Calculated properties

| formula | symmetry | system | functional | remark | volume [Å³/atom] | expt. |
|---|---|---|---|---|---|---|
| Li2YBiTe4 | P2/m | - | AM05 | - | 28 | - |
| VAl2 | Cmmm | - | DFT-PBEsol | - | 14 | - |
| Au3C | R-3m | - | r2SCAN+rVV10 | - | 19 | - |
| AlBi2Ga3P2 | P3m1 | - | DFT (r2SCAN) | - | 26 | - |
| monoclinic zinc tungstate | - | uniaxial strain ε = -2% along [010] | hybrid DFT (HSE06) | - | 11 | unstrained ZnWO4 (P2/c): volume = 11.03 Å³/atom (diffraction) |
| CoFeNi2 | P4/mmm | -1% (001) biaxial strain | DFT (LDA) | - | 10 | - |
| Cl6Cs2LiRh | P-3m1 | - | optB88-vdW | - | 27 | - |
| Fr2ZnF5 | P4/mmm | -2% uniaxial strain along [110] | PET-MAD-S 1.6 (machine-learned potential) | - | 20 | - |
| GaPdPt2 | Fmmm | - | DFT-PBEsol | - | 15 | - |
| Z phase (CrNTa) | - | +0.5% (100) biaxial strain | hybrid DFT (HSE06) | - | 11 | - |
| Co3Mo | I4/mmm | - | DFT (r2SCAN) | doubtful | 11 | Co3Mo (P63/mmc): volume = 11.69 Å³/atom (diffraction) |
| Y3Ni2Au | P4/mmm | - | MACE-MPA-0 (machine-learned potential) | - | 21 | - |
| cadmium sulphide | R3m | - | hybrid DFT (HSE06) | - | 25 | CdS (F-43m): volume = 24.81 Å³/atom (diffraction) |
| Se2Te | C2/m | uniaxial strain ε = +2% along [001] | rVV10 | - | 29 | - |
| chalcopyrite As2BeSi | - | - | PET-OMAD-S (machine-learned potential) | - | 19 | - |
| NbWPd2 | Pmmm | - | DFT-PBEsol | - | 15 | - |
| VFe4AlSi2 | R-3m | -2.25% biaxial strain in the (10-10) plane | hybrid DFT (HSE06) | - | 10 | - |
| ZrV2N3 | R32 | - | DFT-PBEsol | - | 9 | - |
| 27R-silicon carbide | - | uniaxial strain ε = -1% along [0001] | DFT-PBEsol | - | 10 | unstrained SiC (27-layer polytype, R3m): volume = 10.34 Å³/atom (diffraction) |
| ZrTaAg | P4/nmm | - | PET-OMAD-S (machine-learned potential) | - | 19 | - |
| Pt3S2Sn2 | R-3m | - | DFT (LDA) | - | 19 | - |
| germanium tetrafluoride | I-43m | - | rVV10 | doubtful: two programs disagree under rVV10 | 16 | volume = 16.50 Å³/atom (diffraction) |
| BiInO3 | Pna21 | +2.4% biaxial strain in the (001) plane | DFT (r2SCAN) | - | 14 | unstrained BiInO3 (Pna21): volume = 13.99 Å³/atom (diffraction) |
| L12 Pt3Zr | - | +0.75% (001) biaxial strain | EAM (force field) | - | 17 | unstrained Pt3Zr (Pm-3m): volume = 15.88 Å³/atom (diffraction) |
| AlBiIn4P4 | Imm2 | - | PET-OMAD-S (machine-learned potential) | - | 26 | - |
| HgZr5 | P4/mmm | - | DFT (r2SCAN) | - | 23 | - |
| MgN2Zn2 | P-3m1 | +2% (0001) biaxial strain | PET-OMat-S+D3(BJ) (machine-learned potential) | - | 11 | - |
| CoFe2Mn2Ni | P4mm | - | r2SCAN+rVV10 | - | 12 | - |
| Ba2HgO2Br2 | C2/m | - | SevenNet-0 (machine-learned potential) | - | 28 | - |
| Ag4La3Te8Y | P1 | - | DFT (r2SCAN) | - | 32 | - |
| Ba5Ta4O15 | P-3m1 | +1.6% uniaxial strain along [1-100] | DFT-PBEsol | - | 14 | unstrained Ba5Ta4O15 (P-3m1): volume = 14.23 Å³/atom (diffraction) |
| MoPt2-type Pt2V | Immm | - | PET-OMat-S (machine-learned potential) | - | 15 | volume = 14.39 Å³/atom (diffraction) |